Simulation summary

DFT (PBEsol) gives Sn3Sb2Se6 [P-31m] a volume of 27.9 Å³ per atom.
r2SCAN meta-GGA gives CuAu-type IrNb (-1.5% strain applied along the [100] axis) a volume of 15.7 Å³ per atom. Experiment gives unstrained IrNb (P4/mmm) a volume of 15.67 Å³/atom (diffraction).
DFT (PBEsol) gives trigonal Ga₄InBSb₆ [P3m1] a volume of 27.7 Å³ per atom.
WC predicts that tetragonal ZnY₂Sb₄ [P4̄m2] has a volume of 25.2 Å³ per atom.
r2SCAN meta-GGA predicts that tetragonal NiLaO₂ [P4/mmm] (remark: doubtful) has a volume of 13.1 Å³ per atom.
PET-MAD-S 1.6 (machine-learned potential) gives trigonal In₃AsSb₂ [P3̄m1] a volume of 26.4 Å³ per atom.
r²SCAN+rVV10 predicts that monoclinic Sn₄Se₃S [Cm] has a volume of 26.2 Å³ per atom.
SevenNet-0+D3(BJ) (machine-learned potential) predicts that tetragonal SnSrK₂S₄ [I4̄2m] (-4.5% (001) biaxial strain) has a volume of 24.2 Å³ per atom.
GAM gives B2 MoW [Pm3̄m] a volume of 15.8 Å³ per atom.
HSE06 hybrid DFT gives cubic IrPS [P2₁3] a volume of 14.9 Å³ per atom.
DFT (PBEsol) predicts that orthorhombic MoW₂Nb₂Ta [Amm2] has a volume of 16.4 Å³ per atom.
r2SCAN meta-GGA gives CTiV [P-3m1] (4 + 4 superlattice) a volume of 11.9 Å³ per atom.